Simulation summary

InGaAl3As5 [R3m] / DFT-r2SCAN / lowest zone-center optical phonon frequency (negative if imaginary) 41.79 cm^-1 / mean κ_lat (T = 300 K) 24.72 W/(m K) / in-plane (⊥ c) lattice thermal conductivity at 300 K 30.64 W/(m K) / orientation-averaged phonon thermal conductivity at 300 K for isotopically pure material 24.86 W/(m K)
orthorhombic Hf1 Se2 [Pbca] / DFT-r2SCAN / calculated density 8.196 g/cm3 / average nearest-neighbor distance 2.654 Å / unit cell dimension a 6.466 Å / length of lattice vector b 12.57 Å / c 6.707 Å / mean distance between the Se site and its first-shell neighbors 2.744 Å; vs lab value: Hf1 Se2 (P-3m1): density = 7.46 g/cm³
tetragonal ordered ZnS0.25Se0.5Te0.25 [I-4] / PET-OMat-S (machine-learned potential) / B_0 54 GPa
Ba4GeP [P4/mmm], +3.6% shear strain between [110] and [001] / DFT-PBEsol / density of states within about 0.2 eV of the Fermi energy 0.739 states/eV per atom / total energy per atom referenced to zero strain 0.851 meV atom⁻¹ / shear stress 0.206 GPa
GeSi2 [P3m1], +2.4% uniaxial strain along [0001] / DFT-PBEsol / total energy per atom referenced to zero strain 6.129 meV atom⁻¹ / applied uniaxial stress (σ > 0 for tension) 3.914 GPa
Co3Al2Ge2 [Immm], +0.5% biaxial strain in the (100) plane / CHGNet 0.3.0 (machine-learned potential) (remark: without LO-TO splitting) / highest optical phonon frequency at Γ 267 cm^-1
rhombohedral Bi1 Na1 O6 Ti2 [R3] / DFT-r2SCAN / formation energy from the elements -2.64 eV per atom
tetragonal Ni1 Pt2 Rh1 [P4/mmm] / DFT-HSE06 / density of states within about 0.4 eV of the Fermi energy 0.686 states/eV per atom / electron spin polarization in an energy window around E_F -19.86 % / largest on-site spin moment 1.052 μB
rhombohedral Cu1 Pt1 Sr1 Zn1 [R3m], +0.8% strain applied along the [1-100] axis / DFT-PBEsol / density of states within about 0.2 eV of the Fermi energy 0.389 states/eV per atom / average v_F 6.150 10⁵ m/s / total energy per atom referenced to zero strain 0.467 meV atom⁻¹ / applied uniaxial stress (σ > 0 for tension) 0.855 GPa
trigonal C6 Nb1 Ti5 [P-3m1], +3% axial strain along [0001] at fixed cross-section / DFT-r2SCAN / average nearest-neighbor distance 2.193 Å / shortest C–neighbor distance in the first coordination shell 2.181 Å / longest C–X distance (X = first-shell neighbor) 2.227 Å
CuAl2-type Zr2Ni, +2.25% strain applied along the [110] axis / DFT-HSE06 / volume per atom 18.3 A^3/atom; vs lab value: unstrained Zr2Ni (I4/mcm): volume = 18.47 Å³/atom (diffraction)
trigonal Br3 Cs2 K1 [P-3m1] / PET-MAD-S 1.6 (machine-learned potential) / volume per atom 44.2 A^3/atom
AgRhS2 [R-3m] / DFT-PBEsol / formation energy from the elements -0.39 eV per atom
ilmenite CdSnO3 [R-3], +1.5% uniaxial strain along [11-20], other dimensions held / GW (G0W0 from PBE) / calculated direct band gap 2.267 eV; vs lab value: unstrained CdSnO3 (ilmenite, R-3): band gap = 3.07 eV
monoclinic Nb1 S4 Sc1 [P2/c] / OFR2 / formation energy from the elements -1.33 eV per atom
ZrWSn2Se3S5 [P1] / r2SCAN+D3(BJ)-ATM / volume per atom 24.4 A^3/atom
hexagonal Al1 Ca1 O1 P1 [P63mc] / AM05 / calculated E_gap 2.26 eV
Co2PtNiAlSi [I212121] / SG4 / density of states within about 0.4 eV of the Fermi energy 0.996 states/eV per atom
triclinic Nb2 O8 Pd3 [P-1], keeping the Cu3Nb2O8 lattice / HSE12s (remark: doubtful) / calculated direct band gap 1.981 eV
trigonal ordered Ga0.75Al0.25As0.25Sb0.75 [P3m1] / DFT-HSE06 / formation energy from the elements -0.27 eV per atom
tetragonal Ni1 Y1 Zr2 [P4mm] / MACE-MPA-0 (machine-learned potential) (remark: without LO-TO splitting) / highest optical phonon frequency at Γ 181 cm^-1
monoclinic Br4 Cd1 Cl2 Ir1 Rb1 [C2], +3.6% (100) biaxial strain, out-of-plane dimension fixed / DFT-HSE06 / calculated direct band gap 3.344 eV
YZrLi2 [Fm-3m], on the lattice of YZrZn2 / HISS / calculated E_gap 0.00 eV
MoNi2Al [P4/mmm] / DFT-HSE06 / B_0 217 GPa